DFT results

[HSE12s] (001) TlMnCl₃ surface in Pnma, film 14.4 angstroms in thickness: E_vac − E_VBM = 7.11 eV
[DFT (r2SCAN)] Ni₂SeS₃, 2D sheet: E_vac − E_VBM = 5.70 eV
[hybrid DFT (HSE06)] (001) YBiO₄ surface in P2/c, film 5.4 angstroms in thickness: E_vac − E_VBM = 8.29 eV
[hybrid DFT (HSE06)] (100) SrTiN₂ surface in P4/nmm, film 13.5 angstroms in thickness: E_vac − E_VBM = 3.95 eV
[DFT (r2SCAN)] (001) TiMnO₄ surface in P2/c, film 7.3 angstroms in thickness (remark: not the ground state): E_vac − E_VBM = 6.81 eV
[DFT (r2SCAN)] TiGeO4, (100) film, about 9 Å thick (on the ordered crystal's own axes), with Sn for the outermost Ti: E_vac − E_VBM = 6.77 eV
[vdW-DF3-opt2] MgAu₂F₈ in C2/m, 2D sheet, number of layers: 1: E_vac − E_VBM = 8.31 eV
[HISS] (100) Mg₂AgGaSe₄ surface in I-42m, film 11.9 angstroms in thickness: E_vac − E_VBM = 6.83 eV
[DFT (PBEsol)] (001) Rb₂CdCl₂Br₂ surface in I4/mmm, film 8.4 angstroms in thickness: E_vac − E_VBM = 5.89 eV
[WC] (11-20) MgYCuP₂ surface in P3m1, film 8.0 angstroms in thickness: E_vac − E_VBM = 3.74 eV
[DFT (r2SCAN)] Cd5Se2Te3 in Imm2, (100) surface, 6.7 Å film: E_vac − E_VBM = 5.64 eV
[DFT (r2SCAN)] KHS in Cmcm, (100) surface, 4.6 Å film: E_vac − E_VBM = 4.95 eV
[DFT (PBEsol)] (001) LaFeF₆ surface in Fm-3m, film 12.8 angstroms in thickness: E_vac − E_VBM = 6.63 eV
[DFT-LDA] TeAsCl in P3m1, 2D sheet, number of layers: 1 (remark: doubtful): E_vac − E_VBM = 5.52 eV
[DFT-LDA] Hf₂SSe₃ in P2/m, 2D sheet, number of layers: 1: E_vac − E_VBM = 5.88 eV
[WC] (11-20) HfTeH₂ surface in R3m, film 10.6 angstroms in thickness: E_vac − E_VBM = 4.81 eV
[DFT (r2SCAN)] (110) SrHN surface in I4mm, film 10.6 angstroms in thickness: E_vac − E_VBM = 2.37 eV
[r2SCAN+D3(BJ)] tungstenite (WS₂) in P6₃/mmc, 2D sheet, N = 3 layers: E_vac − E_VBM = 5.34 eV; vs observed: WS2 (R3m): ionisation energy 5.74 eV (film, 1 layer)
[DFT (r2SCAN)] (001) SrMoO₄ surface in P2₁/c, film 7.0 angstroms in thickness: E_vac − E_VBM = 7.53 eV
[SG4] (001) YInO₃ surface in Pnma, film 8.2 angstroms in thickness: E_vac − E_VBM = 5.77 eV
[vdW-DF-cx] (0001) Ba₃RhC₃N₃ surface in P6₃/m, film 11.5 angstroms in thickness: E_vac − E_VBM = 1.18 eV
[DFT (PBEsol)] (100) Cs₂MgI₄ surface in I4/mmm, film 5.8 angstroms in thickness: E_vac − E_VBM = 5.35 eV
[MS-PBEl] (100) Mg₃S₂Se surface in Immm, film 5.6 angstroms in thickness: E_vac − E_VBM = 4.65 eV
[HSE12s] imiterite (Ag₂HgS₂), (010) slab, film 11.8 angstroms in thickness: E_vac − E_VBM = 6.08 eV